According to DFT-LDA, BaSrTi2O6 (BST50) [P4/mmm] (ε_biax = -0.75% in the (001) plane) has an average volume per atom of 11.8 Å³/atom.
Experimentally, WSe2 (P63/mmc) has a volume of 20.15 Å³/atom (diffraction). At the rVV10 level, 3R-tungsten diselenide shows an average volume per atom of 21.4 Å³/atom.
According to PBE+D3(BJ), Nb1 S1 Se7 W3 [P3m1] has an average volume per atom of 19.8 Å³/atom.
At the DFT (PBE) level, Pr2Mn3CoGe4 [P-4m2] shows an average volume per atom of 17.7 Å³/atom.
Experiment gives Mn1 Ni1 (P4/mmm) a volume of 11.89 Å³/atom (diffraction). At the r2SCAN meta-GGA level, Mn1 Ni1 [P-6m2] (remark: not the ground state; doubtful) shows an average volume per atom of 10.4 Å³/atom.
As measured, Sn (I41/amd) has a volume of 27.05 Å³/atom (diffraction). According to r²SCAN+rVV10, hexagonal diamond tin has an average volume per atom of 34.8 Å³/atom.
At the SevenNet-l3i5 (machine-learned potential) level, Ti2InN [P63/mmc] (at 3 GPa) shows an average volume per atom of 14.3 Å³/atom.
At the WC level, Ga1 O4 Tl1 Zn1 [R3m] (external pressure of 4.5 GPa) shows an average volume per atom of 12.1 Å³/atom.
According to PBE+D3(BJ), Pt2 Se4 Te2 V1 [P-3m1] has an average volume per atom of 21.6 Å³/atom.
At the DFT-LDA level, Bi2 Ge1 Sb2 Te7 [P-3m1] (uniaxially strained by -1.5% along [11-20]) shows an average volume per atom of 30.8 Å³/atom.
According to DFT-LDA, Li1 Na1 Se2 [P-3m1] has an average volume per atom of 20.9 Å³/atom.
According to DFT (PBE), Nb3 Ru2 V3 [R3m] has an average volume per atom of 15.2 Å³/atom.